First-principles data

LiScPtSi in F-43m (-1% biaxial strain in the (001) plane) was studied in r2SCAN meta-GGA, where its average volume per atom equals 14.6 A^3/atom.
Ni<sub>2</sub>LaSi in R-3m was studied in HSE06 hybrid DFT, where its heat of formation equals -0.68 eV per atom.
Cu<sub>2</sub>YLaO<sub>6</sub> in R32 was studied in PBEsol+DMFT, where its calculated VBM–CBM gap equals 0.00 eV.
Within HSE06+D3(BJ), InSnSe3 in P-31m (remark: doubtful: it includes the strain energy of another functional's geometry) is found to have a heat of formation of -0.45 eV per atom.
Sc2Se2O6ClF in Pm was studied in r2SCAN meta-GGA, where its average volume per atom equals 16.7 A^3/atom.
Within HSE06 hybrid DFT, ordered InP<sub>0.5</sub>Sb<sub>0.5</sub> in R3m (remark: without LO-TO splitting) is found to have an ω<sub>max</sub>(Γ) of 318 1/cm.
In the lab, ScPt2Sn (Fm-3m) shows a volume of 17.28 Å³/atom (diffraction). Within PET-OMAD-S (machine-learned potential), ScPt2Sn in I4/mmm is found to have an average volume per atom of 17.4 A^3/atom.
Al<sub>8</sub>CoTi<sub>2</sub> in P4/mmm was studied in EAM (force field), where its bulk modulus K equals 67 GPa.
BiO<sub>2</sub> in C2/c (uniaxial strain ε = -2.4% along [100]) was studied in r2SCAN meta-GGA, where its strain energy per atom equals 4.258 meV/atom and its σ<sub>uniaxial</sub> (tensile > 0) equals -3.973 GPa.
Within HSE06 hybrid DFT, ScZrN2 in P4/mmm (-1.5% uniaxial strain along [110], other dimensions held) is found to have a calculated VBM–CBM gap of 0.00 eV.
Within PET-MAD-S 1.6 (machine-learned potential), Ge7C in Amm2 (-1.6% biaxial strain in the (001) plane) is found to have an average volume per atom of 19.5 A^3/atom.
Within r2SCAN+rVV10, ZrTe<sub>2</sub> in R-3m (uniaxial strain ε = +2.4% along [11-20]) is found to have a calculated VBM–CBM gap of 0.00 eV.
CaF2-type NiSi<sub>2</sub> (under +4.5% shear between [110] and [001]) was studied in HISS, where its min. optical phonon freq. at Γ (imag. as negative) equals 305.9 1/cm.
Zn<sub>2</sub>InMo in P4/mmm was studied in DFT (PBEsol), where its average volume per atom equals 16.8 A^3/atom.
Zn<sub>2</sub>HgCd<sub>3</sub>Se<sub>6</sub> in P1 was studied in r2SCAN meta-GGA, where its heat of formation equals -0.70 eV per atom.
Within DFT (PBEsol), Al<sub>2</sub>VHf in P4/mmm is found to have an electron-phonon resistivity at 300 K of 27.3 μΩ·cm.
Experimentally, Bi2OS2 (P4/nmm) has an optical gap of 0.99 eV (from a Tauc plot that assumes a direct transition, at an unstated temperature, by diffuse reflectance, on a powder). Bi<sub>2</sub>OS<sub>2</sub> in P4/nmm (under biaxial strain of +1% in the (001) plane) was studied in rVV10, where its calculated VBM–CBM gap equals 0.91 eV.
ordered K<sub>0.5</sub>Rb<sub>0.5</sub>MgBi in P4mm was studied in DFT-LDA (remark: doubtful: it includes the strain energy of another functional's geometry), where its ΔH<sub>mix</sub> relative to RbMgBi (P4/nmm) and KMgBi (P4/nmm) equals 2.320 meV/atom.
In the lab, GaNi2Zr (Fm-3m) shows a volume of 14.21 Å³/atom (diffraction). Heusler GaNi<sub>2</sub>Zr was studied in MS-PBEl, where its average volume per atom equals 14.0 A^3/atom.
Within HSE06 hybrid DFT, Al<sub>2</sub>Ga<sub>5</sub>As<sub>4</sub>Sb<sub>3</sub> in R3m is found to have an average volume per atom of 25.5 A^3/atom.
Within r2SCAN+D3(BJ)-ATM, SnSr<sub>2</sub>O<sub>2</sub>SeS in Cm (remark: doubtful: it includes the strain energy of another functional's geometry) is found to have a heat of formation of -2.18 eV per atom.
MgCaPH in R-3m (+2% biaxial strain in (11-20), no Poisson relaxation) was studied in r2SCAN meta-GGA, where its min. optical phonon freq. at Γ (imag. as negative) equals 113.7 1/cm.
NiSc<sub>2</sub>As in Amm2 was studied in DFT-LDA, where its average volume per atom equals 16.5 A^3/atom.
rhombohedral BS was studied in HSE06+D3(BJ), where its calculated lowest direct band-gap energy E<sub>dir</sub> equals 4.267 eV.